Simulation summary

CaGe2As2 (space group R-3m) | DFT-r2SCAN | computed band gap 0.00 eV
zirconium cobalt silicide (ZrCoSi) (space group P2_1/m), (010) facet, 7.5 Å slab | DFT-HSE06 | computed band gap 0.00 eV
Li4Sr4AsP3 (space group Pm) | evGW@r²SCAN | computed band gap 2.24 eV
Sb4S2SeTe3 (space group Cm), sheet, 2 layers | HISS+SOC | computed band gap 0.18 eV
tungsten molybdenum sulfide (W3Mo2S10) (space group Cm) | DFT (LDA) | computed band gap 0.92 eV
hafnium zirconium nitride (HfZr2N) (space group Cmc2_1), (100) facet, 4.8 Å slab | DFT-HSE06 | computed band gap 0.00 eV
iridium manganese telluride (Ir2MnTe6) (space group C2/m) | DFT-PBEsol | computed band gap 0.00 eV
RbAu2PSe4 (space group I222) | DFT-HSE06 | computed band gap 2.24 eV
Ge2Si3(001) surface (space group C2/c), H-capped slab of thickness 6.2 Å | DFT-PBEsol | computed band gap 1.93 eV
intermetallic Ti2RuRh(110) surface (space group Fm-3m), 6.5 Å slab | DFT-HSE06 | computed band gap 0.00 eV
intermetallic TiRhCoSn(110) surface (space group F-43m), 6.5 Å slab | rVV10 (remark: not the ground state) | computed band gap 0.00 eV
Li3SbNi2O6(010) surface (space group C2/m), 8.9 Å slab | HISS | computed band gap 4.85 eV
silver indium gallium telluride (Ag2InGaTe4) (space group I-42m), (100) facet, 12.5 Å slab | DFT-r2SCAN | computed band gap 0.75 eV [experiment: AgGa0.5In0.5Te2 (alloy, I-42d): band gap 1.16 eV (film, 295 K, optical absorption edge)]
intermetallic TaPt (space group P4/nmm) | DFT-HSE06 | computed band gap 0.00 eV [experiment: TaPt (phase not stated): band gap 0 eV (a metal, no gap)]
Cd2SiGeO6 (space group R3) | DFT-HSE06 | computed band gap 3.77 eV
intermetallic HfAuCuZn(110) surface (space group F-43m), 8.9 Å slab | DFT-PBEsol | computed band gap 0.00 eV
intermetallic Co2PtNi3Al6(100) surface (space group P2/m), 18.3 Å slab | DFT-HSE06 | computed band gap 0.00 eV
RbBiF6 (space group R-3), (11-20) surface, 11.7 Å film | DFT-HSE06 | computed band gap 5.34 eV
Y2GeSb, slab model of the (001) surface, approximately 8 Å thick, indexed in the ordered unit cell, with La on the outermost Y sites | DFT-r2SCAN | computed band gap 0.00 eV
tantalum chromium boride (TaCrB4) (space group P6/mmm) | PBEsol+DMFT | computed band gap 0.00 eV
titanium molybdenum silicide (Ti5MoSi2) (space group P-4m2) | DFT-r2SCAN | computed band gap 0.00 eV
cobalt selenide (Co2Se3), slab model of the (0001) surface, thickness ≈ 10 Å, Fe substituted for the outermost Co | rVV10 | computed band gap 0.00 eV
cesium cadmium arsenide (CsCdAs) (space group P4/nmm), (100) facet, 9.2 Å slab | DFT (LDA) | computed band gap 0.28 eV
SnTe3 (space group P4/nmm), (100) surface, 11.0 Å film | DFT-HSE06 | computed band gap 0.00 eV
intermetallic Ta3WMo (space group C2/m) | DFT-PBEsol | computed band gap 0.00 eV
intermetallic PtAuAg2(11-20) surface (space group R-3m), 4.2 Å slab | DFT-r2SCAN | computed band gap 0.00 eV
yttrium scandium nitride (Y2ScN3) (space group Immm), (010) facet, 9.5 Å slab | DFT-HSE06 | computed band gap 1.16 eV
chromium zirconium sulfide (Cr2ZrS4), slab model of the (001) surface, approximately 11 Å thick, indexed in the ordered unit cell, with Te on the outermost S sites | DFT (LDA) | computed band gap 0.00 eV
intermetallic Sc4Zr5(110) surface (space group I4/mmm), 13.5 Å slab | DFT-HSE06 | computed band gap 0.00 eV
intermetallic LuAu4(101) surface (space group I4/m), 10.5 Å slab | DFT-PBEsol | computed band gap 0.00 eV
intermetallic Y3PtIn3Sn2(10-10) surface (space group P-62m), 6.5 Å slab | optPBE-vdW | computed band gap 0.00 eV
yttrium platinum aluminum silicide (Y3PtAl3Si2) (space group P-62m), (10-10) facet, 5.9 Å slab | HSE12 | computed band gap 0.00 eV